1. Ac2BrF5 (Immm): r2SCAN effective hole mass parallel to b 4.5 mₑ, hole effective mass along the c axis 11 mₑ, hole effective mass along the a axis 14 mₑ
2. YPTeS3 (P-1): r²SCAN+rVV10 hole effective mass along a direction 7° from [01−1] 1.9 mₑ, hole effective mass at 25 degrees from the direction perpendicular to the bc plane 2.5 mₑ, hole effective mass along a direction 6° from [111] 3.7 mₑ
3. K2HgSnTe2Se2 (Fmm2): r²SCAN+rVV10 hole effective mass along the a axis 0.33 mₑ, hole effective mass along the c axis 0.98 mₑ, effective hole mass parallel to b 5.7 mₑ
4. CaCoOsO6 (P312): r²SCAN+U hole effective mass m_h* in the (001) plane 14 mₑ, hole effective mass along the c axis 6.2 mₑ
5. LiNbO3-type manganese(II) titanate: r²SCAN+U hole effective mass m_h* in the (001) plane 8.8 mₑ, hole effective mass along the c axis 4.1 mₑ
6. Li6V2O7 (P-1): r²SCAN+U hole effective mass along a direction 6° from [1−10] 21 mₑ, hole effective mass along a direction 6° from [110] 30 mₑ
7. RaFeRuO6 (P312): r²SCAN+U hole effective mass m_h* in the (001) plane 1.2 mₑ
8. LiCd2(SeO3)2(OH) (P2_1/c): r2SCAN effective hole mass parallel to b 4.6 mₑ, hole effective mass along a direction 3° from [10−1] 5.7 mₑ, hole effective mass at 30 degrees from the direction perpendicular to the bc plane 9.8 mₑ
9. CrNbI6 (Cm): r²SCAN+U+rVV10 hole effective mass at 5 degrees from the crystallographic a direction 5.6 mₑ, hole effective mass at 5° from the normal to the ab plane 13 mₑ, effective hole mass parallel to b 15 mₑ
10. alpha-copper iodate: r2SCAN hole effective mass along the a axis 35 mₑ
11. HgC12N6H8Br2 (P-1): r²SCAN+rVV10 hole effective mass along a direction 6° from [011] 0.88 mₑ, hole effective mass along a direction 5° from [01−1] 4.0 mₑ
12. Rb2SnO2S (Cmcm): r2SCAN hole effective mass along the c axis 1.6 mₑ, effective hole mass parallel to b 1.9 mₑ
13. C15H12Cl2N2O3 (Cc): r²SCAN+rVV10 effective hole mass parallel to b 9.3 mₑ, hole effective mass along a direction 11° from [101] 24 mₑ, hole effective mass along a direction 9° from [10−1] 43 mₑ
14. RbCaVBr6 (P312): r²SCAN+U+rVV10 hole effective mass m_h* in the (001) plane 6.9 mₑ, hole effective mass along the c axis 7.4 mₑ
15. ZnSnF4 (P-1): r2SCAN effective hole mass along a direction 11 degrees from the crystallographic b axis 0.83 mₑ, hole effective mass at 9 degrees from the crystallographic a direction 1.8 mₑ, hole effective mass at 9° from the normal to the ab plane 13 mₑ
16. C6H8N2O6 (P-1): r²SCAN+rVV10 effective hole mass at 22 degrees from the direction perpendicular to the a–c plane 16 mₑ, hole effective mass along a direction 19° from [1−11] 23 mₑ
17. LaY3N4 (P2/c): r2SCAN effective hole mass parallel to b 0.58 mₑ, effective hole mass m_h parallel to [101] 0.61 mₑ, effective hole mass m_h parallel to [10−1] 0.70 mₑ
18. LaPuCd2As2O2 (P4mm): r2SCAN hole effective mass m_h* in the (001) plane 0.65 mₑ, hole effective mass along the c axis 35 mₑ
19. H3B3O6 (Pnma): r²SCAN+rVV10 hole effective mass along the a axis 1.5 mₑ, effective hole mass parallel to b 10 mₑ, hole effective mass along the c axis 24 mₑ
20. K2Cd(SeO3)2 (R-3m): r2SCAN hole effective mass m_h* in the (001) plane 6.5 mₑ, hole effective mass along the c axis 42 mₑ
21. EuZnH4 (Pnma): r2SCAN effective hole mass parallel to b 13 mₑ, hole effective mass along the c axis 13 mₑ, hole effective mass along the a axis 13 mₑ
22. Zr2Te4O11Cl2 (P-1): r²SCAN+rVV10 hole effective mass along a direction 20° from [101] 0.58 mₑ, hole effective mass along a direction 7° from [1−1−1] 1.3 mₑ, hole effective mass along a direction 17° from [110] 2.0 mₑ
23. Li3TeI (P2_1/m): r²SCAN+rVV10 hole effective mass along the a axis 0.52 mₑ, effective hole mass parallel to b 0.85 mₑ
24. K3TiS3 (C2/m): r²SCAN+rVV10 m* of holes at 3° from the c-axis 3.6 mₑ, hole effective mass at 3 degrees from the direction perpendicular to the bc plane 6.7 mₑ
25. CrTcO4Cl (P-1): r²SCAN+U hole effective mass along a direction 16° from [1−11] 3.5 mₑ, hole effective mass along a direction 17° from [111] 10 mₑ, hole effective mass along a direction 13° from [10−1] 21 mₑ
26. RaCa2Y6O12 (P-6): r2SCAN hole effective mass m_h* in the (001) plane 6.3 mₑ, hole effective mass along the c axis 6.7 mₑ
27. InTe (P-6m2): r²SCAN+rVV10 hole effective mass m_h* in the (001) plane 0.99 mₑ, hole effective mass along the c axis 0.097 mₑ [experiment: InTe (I4/mcm): hole mass 0.2 m_e (in the basal plane, ARPES), hole mass 2 m_e (along c, ARPES)]
28. SrAg2GeSe4 (Pmn2_1): r²SCAN+rVV10 effective hole mass parallel to b 0.38 mₑ, hole effective mass along the a axis 1.1 mₑ, hole effective mass along the c axis 1.8 mₑ
29. Mg6Sn2Si (Immm): r2SCAN hole effective mass along the a axis 0.15 mₑ, effective hole mass parallel to b 0.35 mₑ, hole effective mass along the c axis 1.4 mₑ
30. Fe3Al2Si3O12 (Cc): r²SCAN+U hole effective mass along the a axis 14 mₑ, effective hole mass parallel to b 26 mₑ
31. SrCaHgAs2 (Cmc2_1): r²SCAN+rVV10 hole effective mass along the a axis 0.12 mₑ, effective hole mass parallel to b 0.48 mₑ, hole effective mass along the c axis 0.83 mₑ
32. CsTlAg2Cl4 (I222): r²SCAN+rVV10 effective hole mass parallel to b 0.57 mₑ, hole effective mass along the a axis 0.65 mₑ, hole effective mass along the c axis 2.1 mₑ